Simulation summary

monoclinic S1 Se7 W1 Zr3 in Pm, #6; GFN1-xTB (tight binding) (remark: doubtful: it relaxed to a cell whose proportions differ from the given one's by over 8%); density of states within about 0.4 eV of the Fermi level: 0.685 states/eV per atom; shear modulus (Hill average): 14.04 GPa; Young's modulus (Hill average): 38.41 GPa; Poisson's ratio (Hill average): 0.368
monoclinic C1 Ge1 Si6 Sn4 in C2, #5; DFT (r2SCAN); density of states within about 0.4 eV of the Fermi level: 0.101 states/eV per atom; highest zone-centre vibration of the computed cell: 566.7 cm⁻¹; energy of mixing from Si3GeSn2 and Si3CSn2 in the Imm2 structure: -26.51 meV/atom
L12 titanium trialuminide in Pm-3m, #221; DFT (r2SCAN); density of states within about 0.4 eV of the Fermi level: 0.527 states/eV per atom; shear modulus (Hill average): 79.61 GPa; Young's modulus (Hill average): 194.4 GPa; highest zone-centre vibration of the computed cell: 362.1 cm⁻¹; Poisson's ratio (Hill average): 0.221; longitudinal speed of sound in a polycrystal: 8.018 km/s; vs experiment: TiAl3 (tI8, I4/mmm): shear modulus = 93 GPa (polycrystal, average of single-crystal constants); TiAl3 (I4/mmm): Young's modulus = 220 GPa (nanoindentation), Poisson's ratio = 0.16 (single crystal)
Y3Ru2In in P4/mmm; SOGGA; density of states within about 0.4 eV of the Fermi level: 0.545 states/eV per atom
NaAg2PoF in P4/mmm; DFT-LDA; density of states within about 0.4 eV of the Fermi level: 0.150 states/eV per atom
orthorhombic cobalt digermanide in Cmce, #64, sheared by +3.6% between the [001] and [100] axes; DFT (PBEsol); density of states within about 0.4 eV of the Fermi level: 0.449 states/eV per atom; energy relative to the unstrained cell: 4.033 meV/atom; shear stress: 2.570 GPa
hexagonal Al2 In1 P3 in P6_322, #182, (10-10) in-plane biaxial strain of -3.6%; DFT (PBEsol); density of states within about 0.4 eV of the Fermi level: 0.254 states/eV per atom; energy relative to the unstrained cell: 21.66 meV/atom; mean in-plane stress, positive in tension: -6.070 GPa
trigonal ordered Hf0.2Ti0.8S0.8Se1.2 in P3m1, #156, -2.4% [1-100] uniaxial strain; rVV10; density of states within about 0.4 eV of the Fermi level: 0.369 states/eV per atom; energy relative to the unstrained cell: 4.158 meV/atom; uniaxial stress, positive in tension: -2.547 GPa
orthorhombic yttrium dicarbide in Cmmm, #65; r2SCAN+SOC (remark: doubtful: the cells may differ in a second way, such as a distortion that only some of them made, so their differences needn't come from the stated change); density of states within about 0.4 eV of the Fermi level: 0.298 states/eV per atom
tetragonal Al3 B1 Ni8 in P422, #89; LAK; density of states within about 0.4 eV of the Fermi level: 0.676 states/eV per atom
orthorhombic In1 Mg1 Ni1 Rh1 in Pmmm, #47; hybrid DFT (HSE06); density of states within about 0.4 eV of the Fermi level: 0.237 states/eV per atom; highest zone-centre vibration of the computed cell: 319.3 cm⁻¹
rhombohedral Ag4 Br2 K1 N1 in R-3m, #166; DFT (r2SCAN); density of states within about 0.4 eV of the Fermi level: 0.147 states/eV per atom
monoclinic F8 In1 Pt2 in C2/m, #12, (010) in-plane biaxial strain of +1%; DFT (PBEsol); density of states within about 0.4 eV of the Fermi level: 0.259 states/eV per atom
tetragonal La1 O1 Y3 in P4/mmm, #123; hybrid DFT (HSE06); density of states within about 0.4 eV of the Fermi level: 0.944 states/eV per atom; shear modulus (Hill average): 31.93 GPa; Young's modulus (Hill average): 80.57 GPa; highest zone-centre vibration of the computed cell: 272.7 cm⁻¹; Poisson's ratio (Hill average): 0.262; longitudinal speed of sound in a polycrystal: 4.262 km/s
Ta2C in P-31m; hybrid DFT (HSE06); density of states within about 0.4 eV of the Fermi level: 0.285 states/eV per atom; highest zone-centre vibration of the computed cell: 702.4 cm⁻¹
tetragonal Te2 Ti3 in I4/mmm, #139; r2SCAN+D3(BJ); density of states within about 0.4 eV of the Fermi level: 0.766 states/eV per atom; highest zone-centre vibration of the computed cell: 296.4 cm⁻¹
Ge2S3Te in Pmn21, on the lattice of Sn2S3Te; DFT-LDA; density of states within about 0.4 eV of the Fermi level: 0.477 states/eV per atom
monoclinic Au1 Fe2 Ir1 in C2/m, #12; hybrid DFT (HSE06); density of states within about 0.4 eV of the Fermi level: 0.371 states/eV per atom; spin polarisation near the Fermi level: -54.82 %
monoclinic As1 In1 Zr2 in Cm, #8; optB86b-vdW; density of states within about 0.4 eV of the Fermi level: 0.547 states/eV per atom
Ti2IrRh3Sn2 in C222; r2SCAN+SOC; density of states within about 0.4 eV of the Fermi level: 0.492 states/eV per atom; energy of mixing from TiRh2Sn and TiIr2Sn in the I4/mmm structure: -6.609 meV/atom
tetragonal As1 Ca1 Ge1 Ru2 in I4mm, #107; DFT-LDA; density of states within about 0.4 eV of the Fermi level: 0.487 states/eV per atom
TiMoCN in P-6, on the lattice of ZrMoCN; DFT (PBEsol); density of states within about 0.4 eV of the Fermi level: 0.477 states/eV per atom
tetragonal N6 Ti5 Zr1 in P4/mmm, #123; r2SCAN+SOC; density of states within about 0.4 eV of the Fermi level: 0.402 states/eV per atom
AlB2-type VB2 in P6/mmm; hybrid DFT (HSE06); density of states within about 0.4 eV of the Fermi level: 0.295 states/eV per atom